## RuPt (R-3m)
TPSS results
volume: 14.4 Å3/atom

## CdZnS2 (R3m, no. 160), -0.5% (10-10) biaxial strain
PET-OMat-S (machine-learned potential) results
volume: 23.0 Å3/atom

## Zn2PBr (R-3m, no. 166)
MACE-MPA-0 (machine-learned potential) results
volume: 19.8 Å3/atom

## SrCoB3O7 (Cmme, no. 67)
PBE+U results
volume: 9.4 Å3/atom

## PdCdInZn (P4mm, no. 99)
GGA-PBEsol results
volume: 17.5 Å3/atom

## NbTi2MoS8 (P-6m2), +0.8% uniaxial strain along [11-20]
PBE+D3(BJ) results
volume: 18.1 Å3/atom

## TiC (P63/mmc)
GGA-PBE results
volume: 12.1 Å3/atom
lab value: TiC (Fm-3m): volume 10.13 Å³/atom (diffraction)

## lanthanum iron oxide (LaFeO3) (Imma, no. 74)
SevenNet-l3i5 (machine-learned potential) results
volume: 12.5 Å3/atom
lab value: LaFeO3 (Pnma): volume 12.14 Å³/atom (275 K, diffraction)

## Mg2SSe (P-4m2), +0.8% uniaxial strain along [001]
r2SCAN+D3(BJ) results
volume: 24.1 Å3/atom

## MgZn7O8 (Pm, no. 6)
GGA-PBE results
volume: 12.3 Å3/atom

## Rh2NiAgAl12 (I4/mmm), at 6 GPa
GGA-PBEsol results
volume: 14.3 Å3/atom

## calcite-type indium(III) borate (R-3c, no. 167), -0.5% (0001) biaxial strain
GGA-PBE results
volume: 11.0 Å3/atom
lab value: unstrained InBO3 (R-3c): volume 10.36 Å³/atom (296 K, diffraction)

## Sc3Al2InN6 (Pmm2, no. 25)
MACE-MPA-0 (machine-learned potential) results
volume: 10.8 Å3/atom

## PbCdTe2 (P4/mmm, no. 123), pressure: 1.5 GPa
r²SCAN results
volume: 30.6 Å3/atom

## MnFeC2O6 (R-3)
GGA-PBE results
volume: 10.2 Å3/atom

## CdZn3S4 (P3m1, no. 156)
GGA-PBE results
volume: 21.6 Å3/atom